Simulation summary

Task: estimate the HSE06 result for orthorhombic barium orthosilicate (Pnma) (temperature: 300).
Answer: HSE06 lattice thermal conductivity along the most conductive direction at 300 K 0.97 W/m-K, isotropic average of κ_l at 300 K in the absence of isotopic disorder (HSE06 Boltzmann transport calculation) 0.89 W/m-K, relative contribution of four-phonon processes to the scattering of heat-carrying modes at 300 K, from the Boltzmann transport equation with HSE06 25.8 %, phonon mean free path at 50% cumulative lattice thermal conductivity at 300 K (BTE, HSE06) 2.3 nm, a-axis lattice thermal conductivity at 300 K (BTE, HSE06) 0.97 W/m-K and lattice thermal conductivity κ_b at 300 K from HSE06 BTE calculations 0.93 W/m-K

Task: estimate the HSE06 result for beta-MgMoO4 (C2/m) (temperature: 300).
Answer: HSE06 lattice thermal conductivity along the most conductive direction at 300 K 2.13 W/m-K, isotropic average of κ_l at 300 K in the absence of isotopic disorder (HSE06 Boltzmann transport calculation) 1.85 W/m-K, relative contribution of four-phonon processes to the scattering of heat-carrying modes at 300 K, from the Boltzmann transport equation with HSE06 32.0 %, phonon mean free path at 50% cumulative lattice thermal conductivity at 300 K (BTE, HSE06) 10.6 nm, a-axis lattice thermal conductivity at 300 K (BTE, HSE06) 1.81 W/m-K and lattice thermal conductivity κ_b at 300 K from HSE06 BTE calculations 1.69 W/m-K

Q: What does HSE06 give for monoclinic TlBaLaSi3O9 (Cc)?
A: The HSE06 lattice thermal conductivity along the most conductive direction at 300 K is 0.91 W/m-K.

Task: estimate the HSE06 result for orthorhombic lead metaniobate (Pbcn) (temperature: 300).
Answer: HSE06 lattice thermal conductivity along the most conductive direction at 300 K 2.26 W/m-K, isotropic average of κ_l at 300 K in the absence of isotopic disorder (HSE06 Boltzmann transport calculation) 1.61 W/m-K, relative contribution of four-phonon processes to the scattering of heat-carrying modes at 300 K, from the Boltzmann transport equation with HSE06 11.7 %, phonon mean free path at 50% cumulative lattice thermal conductivity at 300 K (BTE, HSE06) 3.7 nm, a-axis lattice thermal conductivity at 300 K (BTE, HSE06) 1.31 W/m-K and lattice thermal conductivity κ_b at 300 K from HSE06 BTE calculations 1.22 W/m-K

Task: estimate the HSE06 result for HgNb2O6 (Pbcn) (temperature: 300).
Answer: HSE06 lattice thermal conductivity along the most conductive direction at 300 K 2.74 W/m-K, isotropic average of κ_l at 300 K in the absence of isotopic disorder (HSE06 Boltzmann transport calculation) 1.92 W/m-K, relative contribution of four-phonon processes to the scattering of heat-carrying modes at 300 K, from the Boltzmann transport equation with HSE06 9.7 %, phonon mean free path at 50% cumulative lattice thermal conductivity at 300 K (BTE, HSE06) 5.8 nm, a-axis lattice thermal conductivity at 300 K (BTE, HSE06) 1.50 W/m-K and lattice thermal conductivity κ_b at 300 K from HSE06 BTE calculations 1.49 W/m-K

Task: estimate the HSE06 result for monoclinic BaLa3LuSi3O13 (P21) (temperature: 300).
Answer: HSE06 lattice thermal conductivity along the most conductive direction at 300 K 1.48 W/m-K, isotropic average of κ_l at 300 K in the absence of isotopic disorder (HSE06 Boltzmann transport calculation) 1.33 W/m-K, relative contribution of four-phonon processes to the scattering of heat-carrying modes at 300 K, from the Boltzmann transport equation with HSE06 17.1 %, phonon mean free path at 50% cumulative lattice thermal conductivity at 300 K (BTE, HSE06) 18.8 nm, a-axis lattice thermal conductivity at 300 K (BTE, HSE06) 1.39 W/m-K and lattice thermal conductivity κ_b at 300 K from HSE06 BTE calculations 1.19 W/m-K

Q: What does HSE06 give for monoclinic Ba2YGaO5 (P21/c) (temperature: 300)?
A: The HSE06 lattice thermal conductivity along the most conductive direction at 300 K is 2.09 W/m-K, the isotropic average of κ_l at 300 K in the absence of isotopic disorder (HSE06 Boltzmann transport calculation) is 1.84 W/m-K, the relative contribution of four-phonon processes to the scattering of heat-carrying modes at 300 K, from the Boltzmann transport equation with HSE06 is 10.5 %, the phonon mean free path at 50% cumulative lattice thermal conductivity at 300 K (BTE, HSE06) is 26.3 nm, the a-axis lattice thermal conductivity at 300 K (BTE, HSE06) is 1.63 W/m-K and the lattice thermal conductivity κ_b at 300 K from HSE06 BTE calculations is 2.09 W/m-K.

When SrWO4 (I41/a) is measured, the thermal conductivity is 3.133 W/(m K) (in the basal plane, 303.15 K, laser flash diffusivity with DSC specific heat).
Task: estimate the HSE06 result for scheelite strontium tungstate (temperature: 300).
Answer: HSE06 lattice thermal conductivity along the most conductive direction at 300 K 2.61 W/m-K, isotropic average of κ_l at 300 K in the absence of isotopic disorder (HSE06 Boltzmann transport calculation) 2.61 W/m-K, relative contribution of four-phonon processes to the scattering of heat-carrying modes at 300 K, from the Boltzmann transport equation with HSE06 7.6 %, phonon mean free path at 50% cumulative lattice thermal conductivity at 300 K (BTE, HSE06) 15.0 nm, a-axis lattice thermal conductivity at 300 K (BTE, HSE06) 2.61 W/m-K and lattice thermal conductivity κ_b at 300 K from HSE06 BTE calculations 2.61 W/m-K

Task: estimate the HSE06 result for triclinic BaLaY3Si3O13 (P-1).
Answer: HSE06 lattice thermal conductivity along the most conductive direction at 300 K 2.02 W/m-K

Q: What does HSE06 give for monoclinic bismuth titanate (Pc)?
A: The HSE06 lattice thermal conductivity along the most conductive direction at 300 K is 1.43 W/m-K.

Q: What does HSE06 give for BaSrPbSi3O9 (P-1) (temperature: 300)?
A: The HSE06 lattice thermal conductivity along the most conductive direction at 300 K is 2.41 W/m-K, the isotropic average of κ_l at 300 K in the absence of isotopic disorder (HSE06 Boltzmann transport calculation) is 1.65 W/m-K, the relative contribution of four-phonon processes to the scattering of heat-carrying modes at 300 K, from the Boltzmann transport equation with HSE06 is 9.1 %, the phonon mean free path at 50% cumulative lattice thermal conductivity at 300 K (BTE, HSE06) is 27.8 nm, the a-axis lattice thermal conductivity at 300 K (BTE, HSE06) is 1.78 W/m-K and the lattice thermal conductivity κ_b at 300 K from HSE06 BTE calculations is 1.16 W/m-K.